DFT results

- Pd4NiCoSn2 in Pmmm: r²SCAN magnetization M 0.20 μB/atom
- Ti2HfN2 in Immm, no. 71: PBEsol V/N 12.1 Å^3/atom
- Zn2GeAs3 in Cm, no. 8: r²SCAN V/N 22.3 Å^3/atom
- La2MoO6 in I-42m: rMS-RPBEl theoretical VBM–CBM gap 3.86 eV; vs observed: band gap = 3.65 eV (powder, absorption edge from reflection spectrum)
- Au2PtIn3 in P4/mmm, no. 123: PET-OMAD-S (machine-learned potential) wavenumber of the lowest-lying optical phonon at the Brillouin zone centre (negative if imaginary) 33.88 cm-1
- Ba2BiTaO6 in C2/m, +1.5% uniaxial strain along [001]: PET-MAD-S 1.6 (machine-learned potential) V/N 15.8 Å^3/atom
- Zr3PtSe6Te2 in P3m1, no. 156, at a pressure of 4.5 GPa: vdW-DF-cx D(E) averaged from about 0.4 eV below to about 0.4 eV above E_F 0.283 states/eV per atom
- InAu6Ca2 in Fm-3m, no. 225: r²SCAN V/N 22.7 Å^3/atom